Computed values

rev-vdW-DF2 gives CsKSnCl6 (F-43m) (-2.4% uniaxial strain along [001], other dimensions held) a computed direct gap Eg,dir of 1.954 eV. DFT (LDA) predicts that Al1 Ga2 In1 O6 (Cm) (+3% uniaxial deformation along [010]) (remark: doubtful) has a hole conductivity effective mass (directional harmonic mean) of 3.024 m_0. PBE+U gives Fe1 Ni1 O4 Si1 (Pnma) a magnetic moment per atom of 0.00 μB/atom. SevenNet-0 (machine-learned potential) gives Ni1 O6 Ti2 Zn1 (R3) a C44 of 40.76 GPa, a Poisson's ratio νH in the Hill approximation of 0.349, a longitudinal wave speed cL in a polycrystal of 6.743 km/s, a polycrystalline transverse sound velocity of 3.248 km/s and an elastic Debye temperature θD of 496.1 K. DFT-PBE gives S1 Se1 Te1 Zn3 (P3m1) a hole conductivity effective mass (directional harmonic mean) of 0.209 m_0, an isotropic shear modulus μ (Hill approximation) of 26.19 GPa, a Hill-averaged Young's modulus of 67.62 GPa, a C11 of 93.72 GPa and a C12 of 35.18 GPa. DFT-PBEsol gives Al1 As2 Ga5 P4 (P3m1) a hole conductivity effective mass (directional harmonic mean) of 0.189 m_0. WC predicts that α-quartz GeO2 (P3221) (+1.5% uniaxial strain along [1-100]) has a computed band gap of 2.93 eV. When unstrained GeO2 (hexagonal, quartz type, P3121) is measured, the band gap is 6.6 eV. DFT-PBE predicts that As1 In4 P1 Sb2 (R3m) has a volume per atom of 32.2 Å3/atom. DFT-PBEsol predicts that Ag1 Au1 Cu2 (P3m1) has a volume per atom of 14.4 Å3/atom. DFT-PBEsol gives Co3 Pd2 (R-3m) (+1.6% equibiaxial strain in (001)) a volume per atom of 12.6 Å3/atom. SCAN predicts that Ag3 Au3 Sn2 (Pm) (remark: doubtful) has a density of states within about 0.2 eV of the Fermi energy of 0.302 states/eV per atom. PBE+D3(BJ) predicts that In4Ga4P5As3 (Cm) (+1.6% uniaxial strain along [010], other dimensions held) has a hole conductivity effective mass (directional harmonic mean) of 0.090 m_0, an energy difference ΔE with respect to the unstrained lattice of 2.299 meV atom⁻¹ and a σ (uniaxial, tension positive) of 1.877 GPa. DFT-PBEsol gives Au1 Pt1 (P4/mmm) an incompressibility of 227 GPa. EAM (force field) predicts that Cu3 Ni2 (C2/m) (+2.4% equibiaxial strain in (001)) has a volume per atom of 11.9 Å3/atom. r2SCAN+D3(BJ)-ATM gives Al2 Ga3 In1 N6 (P-4m2) a volume per atom of 11.6 Å3/atom. MACE-MPA-0 (machine-learned potential) gives C1 K1 (I4₁/acd) a volume per atom of 26.2 Å3/atom. In the lab, it shows a volume of 26.00 Å³/atom (diffraction). SevenNet-l3i5 (machine-learned potential) predicts that F4 Pb1 Sr1 (R-3m) has a formation energy of -3.21 eV atom⁻¹. PET-OMat-S (machine-learned potential) gives Al5 Cu3 Mn3 Zn1 (P4mm) (-0.8% uniaxial deformation along [100]) a volume per atom of 13.2 Å3/atom. r2SCAN+D3(BJ) gives ordered CdS₀.₇₅Se₀.₂₅ (Cm) (-4.5% equibiaxial strain in (001)) a computed band gap of 1.19 eV. GW (G₀W₀@PBEsol) predicts that Al4PAs2Sb (Pm) (-2.25% biaxial strain in the (010) plane) has a computed direct gap Eg,dir of 1.436 eV. SevenNet-l3i5+D3(BJ) (machine-learned potential) predicts that F2 H2 La1 Li1 (R3m) has a minimum optical phonon frequency ω_min at the Γ point (imaginary modes negative) of -92.71 cm⁻¹. PBE+D3(BJ) gives zinc-blende InAs (F-43m) (-2% equibiaxial strain in (001)) an energy difference ΔE with respect to the unstrained lattice of 5.101 meV atom⁻¹ and a mean in-plane stress σ∥ (positive = tensile) of -1.477 GPa. DFT (LDA) gives cubic BaZrO₃ (Pm-3m) ((001) plane strained biaxially by +1.5%, remaining dimensions unchanged) an energy difference ΔE with respect to the unstrained lattice of 7.924 meV atom⁻¹ and a mean in-plane stress σ∥ (positive = tensile) of 5.972 GPa. DFT-PBE predicts that Mg5 S6 Zn1 (R3) has a crystallographic density Dx of 2.321 g/cc, a mean distance to the closest neighbouring atom of 2.421 Å, a lattice parameter along the a axis of 6.961 Å, a cell parameter along the c axis of 19.40 Å and a mean distance between the sulfur site and the 4 closest atoms of 2.450 Å.